First-principles data

## trigonal B6PN5 in P31m
r2SCAN meta-GGA results
calculated smallest direct gap: 4.041 eV

## tetragonal PbSc2ZrO6 in I-42m
DFT (PBE) results
calculated smallest direct gap: 2.661 eV

## monoclinic GeSiO4 in C2, +3% [001] uniaxial strain
r2SCAN meta-GGA results
calculated smallest direct gap: 5.096 eV

## monoclinic WMo3O12 in Pm, +2.4% strain along [100], no Poisson relaxation
HSE06@PBE results
calculated smallest direct gap: 4.320 eV

## monoclinic Al6PAs5 in Pm
HSE06@PBE results
calculated smallest direct gap: 2.085 eV

## trigonal Al4TeSeS2 in P3m1
HSE06 hybrid DFT results
calculated smallest direct gap: 2.042 eV

## hexagonal tungsten disilicide, biaxially strained by -1% in the (11-20) plane
r2SCAN meta-GGA results
remark: doubtful: the gap is so narrow that the bands may be crossed or inverted
calculated smallest direct gap: 0.789 eV

## cubic ZrO2 in Fm-3m, at 3 GPa
r²SCAN+rVV10 results
calculated smallest direct gap: 4.307 eV
experimental value: ZrO2 (monoclinic, P21/c) at ambient pressure: smallest direct gap 5.3 eV (electron energy loss spectroscopy)

## ScAlN2 in C2/m
DFT (PBEsol) results
calculated smallest direct gap: 1.618 eV

## orthorhombic SiGeC14 in Imm2, biaxially strained by +3% in the (001) plane
vdW-DF2 results
calculated smallest direct gap: 2.054 eV

## orthorhombic potassium monofluorophosphate (K2PO3F) in Pnma, -1.2% [100] uniaxial strain
HSE06@PBE results
calculated smallest direct gap: 6.511 eV

## S in P3121
DFT-LDA results
calculated smallest direct gap: 1.843 eV

## trigonal BiInGa2O6 in P-3m1
HSEsol results
calculated smallest direct gap: 2.980 eV

## rhombohedral AuLi7O4 in R-3m, external pressure of 8 GPa
PBE0@PBE results
calculated smallest direct gap: 5.327 eV

## orthorhombic La2ScAl3O9 in Cmmm
DFT (PBE) results
calculated smallest direct gap: 2.426 eV

## monoclinic Ge4S2SeTe in Pm, biaxially strained by -1% in the (001) plane
GLLB-SC results
calculated smallest direct gap: 1.125 eV